First-principles data

Calculations on Ti2ZnAl5 in I4/mmm with r²SCAN yield an enthalpy of formation of -0.4 eV per atom.
With r²SCAN, we obtain for Cs2NaAuO2 in Ibam a total magnetic moment per atom of 0.0 Bohr magnetons per atom.
With r²SCAN+rVV10 with independent particles and HSE06's gap, we obtain for RbBr2Cl in Pnma an independent-particle electronic dielectric constant of 4.06, a constringence of 10.3, a spread in the absorption edge across light polarizations of 0.20 eV and an absorption coefficient at 589 nm of 0.00 per μm.
With r²SCAN, we obtain for Li2YIn in Fm-3m a total magnetic moment per atom of 0.0 Bohr magnetons per atom.
With r²SCAN, from the optical spectrum, we obtain for NaNb4O6 in P4/mmm a ħω_p (Drude) of 3.53 eV.
With a calculation of effective masses (r²SCAN on HSE06's structure, without spin-orbit coupling), we obtain for scheelite-type hafnium germanate an average hole effective mass of 3.27 m0, an electron effective mass for density of states calculations of 2.62 m0, a smallest principal value of the conduction-band effective mass tensor of 0.70 m0, a m*_e along the heaviest axis of 2.30 m0, a splitting between the lowest and next conduction bands at the conduction band minimum of 0.77 eV and a DOS effective mass m_d* for holes of 9.67 m0.
With r²SCAN, we obtain for Ca6Ga7Nb3O24 in R-3c an enthalpy of formation of -2.8 eV per atom.
With G0W0 with spin-orbit coupling, we obtain for CsZnH3 in Immm a calculated band gap of 6.3 eV.
With r²SCAN, we obtain for Y2InGe2 in P4/mbm a mean atomic volume of 23 Å3/atom.
Calculations on Li2Hg2AlP3 in Imm2 with HSE06 yield a calculated E_g (direct) of 1.11 eV.
Calculations on Na2PdCl5 in P-1 with r²SCAN+rVV10 yield a total magnetic moment per atom of 0.0 Bohr magnetons per atom.
Calculations on LuThB4 in P6/mmm with r²SCAN yield an electron-phonon resistivity at 300 K of 17 μΩ cm.
With r²SCAN+rVV10, we obtain for TlYSnCl6 in P3 an enthalpy of formation of -1.9 eV per atom.
With r²SCAN+rVV10, we obtain for NaAsSeS in Cc an enthalpy of formation of -0.7 eV per atom.
Calculations on KV3Sb5 in P6/mmm (compare: mixture) with GGA-PBEsol yield a V_0 (PBEsol) of 25.35 Å3/atom, a formation energy calculated with the PBEsol functional of -0.244 eV per atom and a largest magnetic moment on any atom in GGA-PBEsol of 0.00 μB.
Calculations on MgPt2Al2 in P-3m1 with GGA-PBEsol yield an electron-phonon resistivity at 300 K of 9 μΩ cm.
Calculations on Cs2NaNbS4 in I-42m with r²SCAN+rVV10 yield a static dielectric constant of 7.
Calculations on BaCdAsI in P-3m1 (temperature: 300, bands: hse06, carriers: electrons, doping: 19) with AMSET (r²SCAN's bands fitted to HSE06's, with spin-orbit coupling) yield a S (AMSET, n_e = 10¹⁹ cm⁻³, T = 300 K) of -173 uV/K.
With optB86b-vdW, we obtain for α-GeSe in Pnma a ρ of 5.42 g/cm³ and a formation energy ΔE_cp relative to the most competing phases of 8 meV per atom. When it is measured, the density is 5.6 g/cm³ (orthorhombic, 298 K).
Calculations on Ba2PtP2 in Cmc21 with GGA-PBE yield an enthalpy of formation of -1.0 eV per atom.
With HSE06, we obtain for LiNbWO6 in R3 a calculated E_g (direct) of 4.37 eV.
With r²SCAN+rVV10, we obtain for Ti2Mo3Si3 in Fmm2 a mean atomic volume of 14 Å3/atom.
With r²SCAN, we obtain for CsBaIrH6 in P63mc a mean atomic volume of 15 Å3/atom.
With r²SCAN, we obtain for hexagonal bismuth orthophosphate in P3121 (temperature: 300) a phonon thermal conductivity κ_ph in the direction where it is highest, from the Boltzmann equation with r2SCAN at 300 K of 2.12 W m-1 K-1, a Tr(κ_L)/3 of the isotopically pure material at 300 K (BTE, r2SCAN functional) of 1.43 W m-1 K-1, a τ_4ph⁻¹/τ_tot⁻¹ for heat-carrying modes (r2SCAN-BTE, T = 300 K) of 16 % and a Λ_50 at 300 K (phonon BTE, r2SCAN) of 20.7 nm.
With r²SCAN+rVV10, we obtain for TiNb2Cd in Cmm2 (remark: the magnetic order is undecided) a total magnetic moment per atom of 0.0 Bohr magnetons per atom.
Calculations on MoPoO4(SO4) in P3m1 with r²SCAN+D4 yield a calculated band gap of 2.9 eV.
With r²SCAN, we obtain for BeCN2 in Pc a conduction-band effective mass of 0.57 m0.
With r²SCAN, we obtain for LiY2Ti2O5S2 in Immm a mean atomic volume of 14 Å3/atom. In experiments on it, the volume is 13.95 Å³/atom (diffraction).
Calculations on gugiaite (Ca2BeSi2O7) with r²SCAN yield a calculated E_g (direct) of 6.06 eV.
Calculations on CuAlSi2P4 in I-4 with HSE06 yield a calculated E_g (direct) of 1.66 eV and a ρ of 3.03 g/cm³.
With r²SCAN+rVV10, we obtain for Lu3H4Br2 in P-3m1 a ρ of 8.09 g/cm³, a formation energy ΔE_cp relative to the most competing phases of 5 meV per atom, a cohesive energy (E_coh) of 4.06 eV per atom and a density of states at the Fermi level of 0.13 per eV per atom.
Calculations on BiBrCl2 in Pnma with HSE06 yield a calculated E_g (direct) of 4.10 eV.